When PbSrTi2O6 [Amm2] is calculated with DFT-HSE06, the calculated direct band gap is 3.750 eV.
When CsBe2BO3F2 [R32] is calculated with DFT-HSE06, the calculated VBM–CBM gap is 7.7 eV. As measured, it has an optical gap of 8.23 eV (UV absorption edge).
When BaSrV<sub>4</sub>O<sub>8</sub> [P2<sub>1</sub>, No. 4] is calculated with PBE+U, the V/N is 16 Å³/atom.
We ran DFT-PBE on YBa2NbO6 [P4/mmm] and found that its calculated VBM–CBM gap is 0.2 eV. Experimentally, YBa2NbO6 (Fm-3m) has a band gap of 3.8 eV (powder, diffuse reflectance).
We ran DFT (LDA) on PdIrSi [P-62m, No. 189] and found that its V/N is 14 Å³/atom.
When Cd4Hg2SSe5 [P3m1] (-0.8% biaxial strain in the (11-20) plane) is calculated with DFT-PBE, the lattice strain perpendicular to the (11-20) planes is 0.899 %.
We ran MACE-MPA-0 (machine-learned potential) on Cu4GeP10 [R3m] and found that its lowest q = 0 optical phonon frequency ν<sub>opt</sub> (minus sign if imaginary) is 75.69 cm⁻¹.
When Sn2GePb [Pm] is calculated with WC, the density of electronic states g(E) within roughly 0.4 eV on either side of the Fermi level is 0.190 states/eV per atom.
When LiBaP [P-62m] (+0.8% biaxial strain in the (0001) plane) is calculated with DFT-PBEsol, the V/N is 25 Å³/atom.
We ran DFT-PBEsol on Na2O [Fm-3m] (+0.8% biaxial strain in the (110) plane) and found that its calculated direct band gap is 1.893 eV.
When In<sub>2</sub>VPO<sub>8</sub> [Amm2, No. 38] is calculated with DFT-PBEsol (remark: doubtful), the directional harmonic mean hole mass ⟨1/m<sub>h</sub>*⟩⁻¹ is 1.684 m0.
We ran rev-vdW-DF2 on TaMoSe<sub>2</sub>Te<sub>2</sub> [P-6m2, No. 187] (+1.2% uniaxial strain parallel to [1-100]) and found that its average transverse strain is -0.329 %.
We ran DFT-PBEsol on InScO<sub>3</sub> [P6<sub>3</sub>/mmc, No. 194] and found that its bulk elastic modulus is 165 GPa.
We ran r2SCAN+rVV10 on YSnPBr [R3m, No. 160] and found that its calculated VBM–CBM gap is 0.0 eV.
When PdPtNi2O4 [C2/m] (-1.2% biaxial strain in the (100) plane) is calculated with DFT (LDA), the lattice constant a is 11.99 Å, the unit-cell parameter b is 2.778 Å, the lattice parameter c is 4.842 Å, the crystallographic density D<sub>x</sub> is 10.03 g/cm^3, the mean nearest-neighbour (NN) spacing is 1.912 Å and the d<sub>min</sub>(Pd–first shell) is 1.972 Å.
We ran DFT-PBE on TaNbO<sub>5</sub> [P2<sub>1</sub>/m, No. 11] (+1.2% uniaxial strain parallel to [010]) and found that its lattice constant a is 3.862 Å, its unit-cell parameter b is 7.856 Å, its lattice parameter c is 6.852 Å, its crystallographic density D<sub>x</sub> is 5.892 g/cm^3, its mean nearest-neighbour (NN) spacing is 1.945 Å and its d<sub>min</sub>(O–first shell) is 1.885 Å.